Computed values

Task: estimate the r2SCAN+U result for CrVO3 [R-3].
Answer: shear modulus of elasticity 109 GPa and E 281 GPa

Q: What does r2SCAN give for Mn2VB4 [Immm]?
A: The shear modulus of elasticity is 221 GPa and the E is 515 GPa.

Q: What does r2SCAN give for CuLiGe [P4/nmm]?
A: The shear modulus of elasticity is 9 GPa and the E is 26 GPa.

Task: estimate the r2SCAN+rVV10 result for Gd3NCl6 [P-1].
Answer: shear modulus of elasticity 24 GPa and E 60 GPa

Q: What does r2SCAN+D4 give for C14H7O3N2Cl2F [P-1]?
A: The shear modulus of elasticity is 5 GPa and the E is 12 GPa.

Q: What does r2SCAN give for Sn3RhSr3 [C2/m]?
A: The shear modulus of elasticity is 22 GPa and the E is 57 GPa.

Task: estimate the r2SCAN result for MnMgTe4 [P2_1/c].
Answer: shear modulus of elasticity 26 GPa and E 65 GPa

Q: What does r2SCAN give for β-Ga2Se3 [Cc]?
A: The shear modulus of elasticity is 23 GPa and the E is 57 GPa.
In experiments on Ga2Se3 (F-43m), the Young's modulus is 60.5 GPa (Berkovich nanoindentation).